DFT results

Formula & Symmetry & Case & Functional & Remark & Result & experiment \\
\hline
AlCoPtTi & F-43m & - & r²SCAN & not the ground state & density of states N(E) averaged over approximately E_F ± 0.2 eV 0.205 states/eV per atom; avg. Fermi velocity v_F 2.965 10⁵ m/s; spin polarization near the Fermi level 84.50 %; max. atomic spin moment m_s 1.698 Bohr magnetons & - \\
LiNbF6 & Fm-3m & - & GGA-PBEsol & - & ε_∞ (isotropic average) 2.127; directionally averaged long-wavelength refractive index 1.458; n_e − n_o 0.000 & - \\
CrB-type scandium monosilicide & Cmcm & - & TPSS & - & calculated energy gap 0.00 eV & band gap 0 eV (metallic, no gap) \\
B2 ZnSc & Pm-3m & - & MS0 & - & cell volume per atom 18.7 Å³/atom & volume 18.80 Å³/atom (diffraction) \\
Zn2LiNaCs2Se4 & C222 & - & HSE & - & calculated minimum direct energy gap 2.677 eV & - \\
Sr2BaAs2 & P-3m1 & - & MACE-MPA-0 (machine-learned potential) & - & K_0 32 GPa & - \\
In3Pd2 & P-3m1 & biaxially strained by -1.6% in the (0001) plane & GGA-PBEsol & - & calculated energy gap 0.00 eV & - \\
Ag2RbFrTe2 & P-3m1 & - & r2SCAN+SOC & - & cell volume per atom 36.8 Å³/atom & - \\
V2GeN & P63/mmc & - & r²SCAN & without LO-TO splitting & highest optical phonon frequency at Γ 596 cm^-1 & - \\
InGa6N7 & R3m & - & PET-OMAD-S (machine-learned potential) & - & K_0 169 GPa & - \\
CoAuO2 & R-3m & - & GGA-PBEsol & - & shear modulus (VRH average) 70.19 GPa; VRH-averaged elastic modulus E 190.1 GPa; elastic stiffness constant C11 334.3 GPa; elastic stiffness constant C12 134.0 GPa; elastic stiffness constant C13 156.1 GPa; elastic stiffness constant C33 408.5 GPa & - \\
ZnAu2Al & P63/mmc & - & LDA & - & formation enthalpy -0.27 eV/atom & - \\